Calculated properties

Experiment gives Sr2CuO3 (Immm) a volume of 14.54 Å³/atom (diffraction). PBEsol gives Sr2CuO3 (Immm) an atomic volume of 14.2 A^3/atom.
Experimentally, Li5Sn2 (R-3m) has a volume of 18.37 Å³/atom (diffraction). PBE gives Li5Sn2 (R-3m) an atomic volume of 18.1 A^3/atom.
PET-OMAD-S (machine-learned potential) predicts that HfZrC2 (P4/mmm) has an atomic volume of 12.5 A^3/atom.
PBEsol gives VWSi4 (C2/m) an atomic volume of 13.0 A^3/atom.
PBE+D3(BJ) gives BiSbSe3 (R3m) an atomic volume of 27.2 A^3/atom.
rigid-ion Morse (force field) predicts that SnGeSi4O12 (C2) has an atomic volume of 14.3 A^3/atom.
PET-OMat-S (machine-learned potential) predicts that wurtzite MgSe (P6_3mc) has an atomic volume of 27.0 A^3/atom.
PBE predicts that NbP (P-6m2) has an atomic volume of 16.0 A^3/atom.